Computed values

crystal	symmetry	case	method	remark	result	expt.
Ga4PAs2Sb	P-42m	-	DFT (LDA)	-	heat of formation -0.25 eV per atom	-
Cu3Nb4	#191	-	DFT-PBEsol	-	density of states within about 0.2 eV of the Fermi energy 0.912 states/eV per atom; Hill shear modulus 74.82 GPa; E_Hill 198.1 GPa; second-order elastic constant C11 284.2 GPa; second-order elastic constant C12 167.6 GPa; second-order elastic constant C13 102.7 GPa	-
ordered MgS0.4Se0.2Te0.4	#160	-	DFT-r2SCAN	-	average electron effective mass 0.26 m₀	-
2H-SZn	-	[1-100] axis strained uniaxially by +2.25%	DFT-PBEsol	without LO-TO splitting	highest-frequency Γ mode without LO–TO splitting 335 1/cm	unstrained SZn (F-43m): highest zone-centre phonon 277 cm⁻¹ (Raman scattering at room temperature)
ordered InP0.2As0.6Sb0.2	#160	-	DFT-PBEsol	-	second-order elastic constant C44 22.22 GPa; νH 0.302; estimated Vickers hardness (empirical correlation) 3.702 GPa; polycrystalline longitudinal sound velocity 3.975 km/s; polycrystalline transverse sound velocity 2.116 km/s; elastic-constant Debye temperature TD 229.5 K	-
AuP3Si2	#44	-	optPBE-vdW	doubtful: it includes the strain energy of another functional's geometry	heat of formation -0.11 eV per atom	-
BeCd3S2Se2	#160	in the BeZn3S2Se2 lattice	DD-r2SCANH	-	calculated bandgap energy 2.96 eV	-
RbSTl	#160	-	DFT-PBEsol	-	static εr 9.7	-
KLiO	#216	-	DFT-HSE06	-	volume per atom 16.2 A^3/atom	-
ordered Mg0.5Zn0.5Se	#115	+2.25% (001) biaxial strain, out-of-plane dimension fixed	PET-OMat-S (machine-learned potential)	-	energy relative to the unstrained structure 8.206 meV atom⁻¹; average in-plane stress (tensile positive) 2.205 GPa	-
Hg2S5Te2Zn5	#160	-	PET-OMat-S (machine-learned potential)	-	wavenumber of the lowest-lying optical phonon at the Brillouin zone centre (negative if imaginary) 21.48 1/cm	-
ordered In0.5Al0.5P0.75Sb0.25	#25	-	PET-OMat-S+D3(BJ) (machine-learned potential)	without LO-TO splitting	highest-frequency Γ mode without LO–TO splitting 412 1/cm	-